Simulation summary

When TaVMoWO11 (R3m) is calculated with r2SCAN+rVV10 (remark: doubtful: it includes the strain energy of another functional's geometry), the energy of mixing from TaVMo2O11 and TaVW2O11 in the R3m structure is 0.081 meV/atom.
When GaS (gallium(II) sulfide) (#187) is calculated with r2SCAN+D3(BJ), the calculated smallest direct gap is 2.256 eV. Experiment gives GaS (P63/mmc) a smallest direct gap of 2.92 eV (modulated reflectance at room temperature).
We ran GGA-PBE on the (110) surface of thortveitite-type Cd2As2O7 (C2/m) (10.9 Å film) and found that its ionization potential is 7.09 eV.
When an ordered Ta₀.₅Nb₀.₅C(100) slab (#12) (11.0 Å slab) is calculated with GGA-PBE (remark: doubtful: it includes the strain energy of another functional's geometry), the surface energy is 3.25 J/m2.
When a neutral strontium antisite on the tantalum site (Sr_Ta) in cubic perovskite SrTaO₃ (40 atoms/cell) is calculated with r²SCAN, the mean outward shift of the defect site's first shell of neighbours is 0.153 Å and the largest shift of a host atom is 0.153 Å.
We ran WC on a Sc₂TiSiO₇(010) slab (#8) (8.6 Å slab) and found that its ionization potential is 6.37 eV.
When AlIn2Ga9Se12 (P31m) is calculated with PET-OMAD-S+D3(BJ) (machine-learned potential), the shear modulus (Hill average) is 20.87 GPa, the Young's modulus (Hill average) is 52.72 GPa, the highest zone-centre vibration of the computed cell is 386.3 cm⁻¹ and the energy of mixing from InGa3Se4 and AlGa3Se4 in the P3m1 structure is -4.368 meV/atom.
When ordered Cs₂HgTe₀.₅S₁.₅ (#6) is calculated with PBE+D3(BJ), the electron effective mass is 0.52 m_e.
We ran GGA-PBEsol on the (010) surface plane of NbAs₂ (niobium diarsenide) (#12) (5.1 Å slab) (remark: doubtful: it includes the strain energy of another functional's geometry) and found that its surface energy is 1.86 J/m2.
When a MoPtNi(100) slab (#44) (6.7 Å slab) is calculated with RPBE, the work function is 4.56 eV.
We ran GGA-PBE on a sheet of Hf2ZrS4Te2 and found that its electron affinity is 4.95 eV.
We ran GGA-PBE on AgCuZn₃ (#156) and found that its lattice constant a is 4.227 Å, its lattice constant c is 5.235 Å, its density is 7.533 g/cm³, its mean distance to the nearest neighbour is 2.521 Å and its shortest distance between two atoms is 2.447 Å.
We ran PET-MAD-S 1.6 (machine-learned potential) on an Al₂B₂N₃P(010) slab (#8) (4.0 Å slab) and found that its surface energy is 1.26 J/m2.
We ran GGA-PBEsol on an ordered Ga₀.₅Al₀.₅P(110) slab (#26) (10.0 Å slab) and found that its surface energy is 0.82 J/m2.
When a tungsten-for-molybdenum substitution (W_Mo) in HfMoSi₂C₄ (#156) (1 of 4 replaced) is calculated with PET-OMat-S (machine-learned potential), the substitution energy is 0.09 eV.
When As substituting for Se (site 2 of 2) in Cd4SSe2Te (Pm) (under +2.25% of biaxial strain in the (010) plane ({11-20} on the underlying hexagonal axes), 12.5% As) is calculated with GGA-PBEsol, the lattice constant a is 7.214 Å, the lattice constant b is 4.183 Å, the lattice constant c is 7.662 Å, the mean distance from the doped site to its 4 nearest neighbours is 2.575 Å and the change in volume per atom is -1.102 %.